DFT results

CoCl2, two-dimensional crystal
functional: hybrid DFT (HSE06)
electron affinity (EA): 3.97 eV

AlIn2P2As [Cm], -1% uniaxial deformation along [010]
functional: DFT (r2SCAN)
theoretical direct band gap: 1.411 eV

AlInPAs [R3m]
functional: HSE06@PBE
theoretical direct band gap: 1.506 eV

ZnHgSe2 [P3m1]
functional: DFT (PBEsol)
mean atomic volume: 25.6 Å3/atom

TbTe2 [P4/nmm], +2.25% biaxial strain in the (001) plane
functional: DFT (PBEsol)
remark: doubtful
strain energy per atom: 11.27 meV atom⁻¹

Pb2AlPd3Cl2 [Imm2]
functional: r²SCAN+rVV10
remark: doubtful: it includes the strain energy of another functional's geometry
E_form: -0.41 eV atom⁻¹

Mg2Na4SeS3 [Fmm2]
functional: PBE0@PBE
theoretical direct band gap: 4.314 eV

Zn2Mg2S3Se [Amm2]
functional: optB88-vdW
average electron effective mass: 0.19 m_e

Mn5MgS3Se3 [P3m1], (10-10) biaxial strain, ε = +1.5%
functional: MACE-MPA-0 (machine-learned potential)
strain energy per atom: 1.921 meV atom⁻¹
mean in-plane stress (negative in compression): 0.847 GPa

CoMoSi4 [R-3m]
functional: MACE-MPA-0 (machine-learned potential)
single-crystal elastic constant C44: 119.9 GPa
νH: 0.277
isotropic aggregate VP: 6.817 km s⁻¹
transverse acoustic velocity vT in polycrystalline form: 3.786 km s⁻¹
Debye characteristic temperature from elastic data: 520.3 K

NbTaAsP [Imm2], +2% uniaxial deformation along [100]
functional: PET-OMat-S (machine-learned potential)
strain energy per atom: 4.114 meV atom⁻¹
tension-positive uniaxial stress: 3.984 GPa

cubic NbSrO3
functional: LAK
density of states within about 0.2 eV of the Fermi energy: 0.253 states/eV per atom

TiCrN2 [P63/mmc]
functional: DFT (PBE)
mean atomic volume: 9.3 Å3/atom

PbCl2, two-dimensional crystal
functional: DFT (PBEsol)
electron affinity (EA): 4.30 eV

PbBaPI [Pmm2]
functional: revTPSS
remark: doubtful: it includes the strain energy of another functional's geometry
E_form: -0.64 eV atom⁻¹

Yb2SO [P4/mmm], (001) plane strained biaxially by +2%, remaining dimensions unchanged
functional: DFT (PBE)
remark: 4f levels left out
theoretical direct band gap: 2.204 eV

1T-HfS2, (0001) biaxial strain, ε = -1%
functional: GW (G0W0 from PBE)
theoretical direct band gap: 2.710 eV

CuAl [Pmmn], (010) biaxial strain, ε = +2.4%
functional: DFT (r2SCAN)
lowest optical-branch frequency at the BZ center (negative for an imaginary mode): 119.6 cm⁻¹

RhCoRu [I4mm], using the RuCoNi cell parameters
functional: DFT (PBE)
density of states within about 0.2 eV of the Fermi energy: 1.162 states/eV per atom
avg. Fermi velocity vF: 4.058 10⁵ m/s
spin polarization ratio near the Fermi energy: 4.87 %
maximum local spin moment: 0.234 μB

TaGeC2 [P3m1], P3m1 ordering, 38% unlike pairs
functional: DFT (r2SCAN)
mean atomic volume: 13.1 Å3/atom

WSSe [R3m], (0001) plane strained biaxially by +1.5%, remaining dimensions unchanged
functional: PBE+D3(BJ)
mean distance to the closest neighbouring atom: 2.463 angstrom
shortest W–neighbor distance in the first coordination shell: 2.423 angstrom
longest W–X distance (X = first-shell neighbor): 2.542 angstrom

NbTaHf2N4 [P-6m2], P-6m2 ordering, 40% unlike pairs
functional: TPSS
theoretical VBM–CBM gap: 0.00 eV

Zn5Co5CdCa [P3m1]
functional: MACE-MPA-0 (machine-learned potential)
E_form: 0.04 eV atom⁻¹

ZrMnO3 [R3c], (0001) biaxial strain, ε = -1%
functional: MACE-MPA-0 (machine-learned potential)
strain energy per atom: 2.311 meV atom⁻¹
mean in-plane stress (negative in compression): -2.837 GPa

Zr2CaBaO6 [P4/mmm]
functional: PET-MAD-S 1.6 (machine-learned potential)
mean atomic volume: 14.3 Å3/atom

LiBaGaF6 [P312]
functional: DFT (PBE)
remark: without LO-TO splitting
highest optical phonon frequency at Γ: 503 cm⁻¹

NbTiSiGe [Pmmm]
functional: DFT (PBEsol)
mean atomic volume: 15.5 Å3/atom

Pt7HfSi8 [Pm]
functional: SCAN
theoretical VBM–CBM gap: 0.00 eV

SnCsF3 [Pm-3m]
functional: DFT (PBEsol)
average electron effective mass: 0.33 m_e

GaInSSe, two-dimensional crystal, biaxial strain ε∥ = +0.5%
functional: DFT (PBE)
remark: doubtful
IP: 6.10 eV

cubic Cs3Sb [Fm-3m], -2% uniaxial deformation along [110]
functional: HSE06@PBE
theoretical direct band gap: 1.547 eV
lab value: unstrained Cs3Sb (alloy, Fd-3m): band gap 1.6 eV (300 K)

YRh2Si2 [I4/mmm], at 6 GPa
functional: DFT (r2SCAN)
remark: without LO-TO splitting
highest optical phonon frequency at Γ: 482 cm⁻¹